Calculated properties

When skippenite (Bi₂Se₂Te) is calculated with SCAN0, the computed largest energy gap near the Fermi level is 1.742 eV and the computed occupied-unoccupied gap is 1.742 eV. When Bi2Se2Te (alloy, R-3m) is measured, the band gap is 0.25 eV (ARPES at 10-80 K).

When trigonal Sn₅Ge₁₀Si [P3m1] is calculated with hybrid DFT (HSE06), the computed largest energy gap near the Fermi level is 0.357 eV and the computed occupied-unoccupied gap is 0.357 eV.

We ran HSE06+D3(BJ) on neutral interstitial S (Sᵢ) in monoclinic Mo₂S₃Te [P2/m] (24-atom cell) (remark: doubtful: the cell, or its vacuum, may be too small for this result) and found that its computed largest energy gap near the Fermi level is 0.419 eV and its computed occupied-unoccupied gap is 0.419 eV.

When neutral antisite Ge on the Hf sublattice (GeHf) in monoclinic Na₂GeHfSe₄ [P2/m] (32-atom cell) is calculated with M08-HX (remark: doubtful), the computed largest energy gap near the Fermi level is 1.781 eV and the computed occupied-unoccupied gap is 1.781 eV.

We ran hybrid DFT (HSE06) on a neutral Te vacancy (next to 1 In, 2 La and 3 Sr) in Sr2LaInTe4 [P2/m] (32-atom cell) (remark: doubtful: the moment doesn't fit the electron count, so bands are partly filled on this k-mesh) and found that its computed largest energy gap near the Fermi level is 0.444 eV, its computed occupied-unoccupied gap is 0.000 eV, its total magnetic moment per cell is 1 μ_B and its maximum atom-resolved spin moment is 0.136 μ_B.

When trigonal InAl₅As₃Sb₃ [P3m1] is calculated with r2SCAN0, the computed largest energy gap near the Fermi level is 1.903 eV and the computed occupied-unoccupied gap is 1.903 eV.

We ran r2SCAN+rVV10 on cubic ZnTe [F4̄3m] and found that its computed largest energy gap near the Fermi level is 1.761 eV and its computed occupied-unoccupied gap is 1.761 eV. Measurements on ZnTe (F-43m) find a band gap of 2.39 eV (2 K).

When a neutral S-on-Cd antisite in CdZn3S2Se2 [Pm] (32-atom cell) is calculated with r2SCAN+D3(BJ)-ATM, the computed largest energy gap near the Fermi level is 1.550 eV and the computed occupied-unoccupied gap is 1.550 eV.